Simulation summary

Compound  Space group  System  Functional  Remark  Result  lab value
Ba3SiS5(0 1 1) surface  Pnma, #62  -  DFT-r2SCAN  -  ionization potential 4.2 eV  -
Cd2CaP2  P-3m1, #164  -  DFT-HSE06  -  calculated direct gap E_g^dir 1.60 eV; calculated band gap including spin-orbit coupling 1.58 eV  band gap = 1.58 eV (powder, photoluminescence)
Mg3ZnTe4  Pmn21  (010) surface  r²SCAN+rVV10  -  ionization potential 6.0 eV  -
Zn5Al2S8  C2  -  DFT-r2SCAN  -  cell volume per atom 20 Å³/atom  -
RaSrO4  C2/m, #12  -  DFT-HSE06  -  calculated direct gap E_g^dir 4.86 eV  -
BiTlTe2  R-3m, #166  start: r²SCAN  G₀W₀@r²SCAN  -  minimum over k of E_c(k) − E_v(k) in r2SCAN-based G0W0 0.78 eV; difference between the direct and fundamental band gaps (G0W0 from r2SCAN) 0.00 eV  -
Hg2PbI6  C2/c, #15  -  r²SCAN+rVV10  -  density 6.11 g/cc; energy relative to competing phases 27 meV atom⁻¹; cohesive energy of the solid 1.92 eV per atom  -
Ba5Nb4O15  P-3m1  (0001) surface  band alignment in G0W0 (on r²SCAN's bands)  -  G0W0 ionization potential of the most stable surface 6.20 eV; E_vac − E_CBM (G_0W_0) 1.69 eV  -
Zr3ScO  Pm-3m, #221  -  DFT-r2SCAN  -  shear elastic modulus 63 GPa; Young modulus 160 GPa  -
Cd7HgAg16Si8S32(0 1 0) surface  Cm, #8  -  DFT-r2SCAN  perhaps lowered by a distortion  γ_surf 0.5 J/m^2  -
SnY3Se2  C2/c, #15  -  DFT-r2SCAN  -  shear elastic modulus 44 GPa; Young modulus 109 GPa  -
Zn2NiTi3(0 0 1) surface  P4mm, #99  NSP calculation  r²SCAN+rVV10  -  γ_surf 2.0 J/m^2  -